Compound & Space group & experiment & Functional & Mean atomic volume [Å³/atom] \\
\hline
gallium monophosphide (GaP) & I4mm, #107 & GaP (F-43m): volume 20.24 Å³/atom (diffraction) & HSE06 & 18 \\
HgMg3Se4 & P-43m & - & r2SCAN & 27 \\